r2SCAN+U gives Mo3AlO6 in R-3, no. 148 a calculated VBM–CBM gap of 3.21 eV. r2SCAN+rVV10 predicts that GeAs2Se5 in P1, no. 1 (without spin polarization) has a V/N of 30.4 Å3/atom. r2SCAN gives IrCo5La4 in C2/m, no. 12 a D_calc of 8.62 g/cc, a formation energy with respect to competing phases of 70 meV per atom, an E_coh per atom of 4.81 eV per atom and a N(EF) of 0.62 per eV per atom. r2SCAN predicts that CrGa4Co3Sr8As4O12 in P-42m, no. 111 has an incompressibility of 94 GPa. HSE06 predicts that CaSc2O4 (calcium scandate) in Pnma, no. 62 has a calculated VBM–CBM gap of 5.22 eV. r2SCAN predicts that PdNiCa2NH in Pmmm, no. 47 has an incompressibility of 87 GPa. r2SCAN+rVV10 gives Ga3In5Tl3AuCs8 in R-3, no. 148 an incompressibility of 14 GPa. optB86b-vdW gives CO2 (carbon dioxide) in C2, no. 5 a V/N of 9.1 Å3/atom. In the lab, CO2 (Pa-3) shows a volume of 14.82 Å³/atom (150 K, diffraction). r2SCAN+rVV10 gives CuInZrTe4 in P4122 a V/N of 29.4 Å3/atom. r2SCAN+U predicts that NiGe2O5 in P-1 has an E_form of -1.73 eV per atom. G0W0@r2SCAN (with r2SCAN's spin-orbit coupling added) gives As2Te3 (arsenic telluride) in P21/c, no. 14 a calculated Eg^dir (G0W0+SOC) of 1.38 eV and a calculated energy of the minimum direct gap above Eg in G₀W₀ with SO coupling of 0.14 eV. HSE06+D3 gives Mg9Sb4As2 in C2/m a V/N of 24.0 Å3/atom. r2SCAN gives the (001) face of WHfSi in Pnma, no. 62 a surface energy γ of 2.67 J m-2. r2SCAN predicts that Ni2La4SrN5 in I4/mmm, no. 139 has a modulus of rigidity of 49 GPa and a Young's modulus of 128 GPa. a learned potential, on a structure that the potential relaxed and DFT didn't gives Co2Nb in I4/mmm, no. 139 a mean atomic volume of the structure optimised with a machine-learned potential and not with DFT of 13.14 Å3/atom, a MLFF formation energy E_form of the MLFF-optimised structure without DFT re-optimisation of 0.003 eV per atom and a ΔE_MLIP vs. competing phases (MLIP-relaxed, not DFT-relaxed) of 142 meV per atom. As measured, Co2Nb (Fd-3m) has a volume of 12.95 Å³/atom (diffraction) and a formation enthalpy of -13.7 kcal/mol, or -0.198 eV/atom (298 K). the RPA on the spins' coupling (on r2SCAN+U's orbitals) gives FeBi3O6 in Cmc21, no. 36 (remark: too small to rank the orders) a RPA energy difference ΔE = E(AFM) − E(FM) of -4 meV per magnetic atom. r2SCAN+rVV10 predicts that TiMgTe in P3m1, no. 156 has an E_form of -0.58 eV per atom. r2SCAN gives cubic La2O3 in Ia-3 a D_calc of 5.88 g/cc, a formation energy with respect to competing phases of -443 meV per atom and an E_coh per atom of 6.96 eV per atom. In experiments on it, the density is 5.898 g/cm³ (cubic). In experiments on La2O3 (P-3m1), the cohesive energy is 6.98 eV per atom (atomization enthalpy at 298 K, from measured heats, thermochemical cycle). the RPA on formation and cohesion (on r2SCAN's orbitals) gives Mo2B2O9 in Pm a RPA cohesive energy of 5.64 eV per atom and an ACFDT-RPA formation energy of -2.11 eV per atom. r2SCAN predicts that SrRuO5 in P21/m, no. 11 has an E_form of -1.41 eV per atom. r2SCAN gives the (110) surface of TiBe in Pm-3m a workfunction of 4.10 eV. r2SCAN gives SnIrNiMnV4 in P1, no. 1 an E_form of -0.32 eV per atom. r2SCAN gives Sn5In2V3 in Cmce, no. 64 a V/N of 22.8 Å3/atom. r2SCAN predicts that HfAu2O5 in P1, no. 1 has a net magnetization of 0.00 Bohr magnetons per atom. r2SCAN+rVV10 predicts that SnCa2S4 in Cmcm, no. 63 has a D_calc of 2.88 g/cc, a formation energy with respect to competing phases of 147 meV per atom and an E_coh per atom of 4.38 eV per atom. As measured, SnCa2S4 (orthorhombic, Pnma) has a density of 2.9256 g/cm³ (calculated from X-ray cell). r2SCAN+U predicts that V3(PO4)2 (vanadium(II) phosphate) in Cmce, no. 64 has a modulus of rigidity of 86 GPa and a Young's modulus of 216 GPa. r2SCAN predicts that CoBO3 in R-3c, no. 167 has an incompressibility of 243 GPa. r2SCAN predicts that the (111) face of Al16Os7Sc6 in Fm-3m, no. 225 has a surface energy γ of 1.85 J m-2. r2SCAN gives YCrMoN4 in Pmmn a calculated VBM–CBM gap of 0.00 eV. HSE06 predicts that Be4P2S in R-3m, no. 166 has a calculated VBM–CBM gap of 0.00 eV. GW (G0W0@HSE06) gives ordered Cs0.5Li0.5Ge in Fd-3m, no. 227 (start: HSE06) a calculated VBM–CBM gap of 1.49 eV. r2SCAN predicts that Mo2Zr2Si in P-1, no. 2 has a V/N of 17.9 Å3/atom.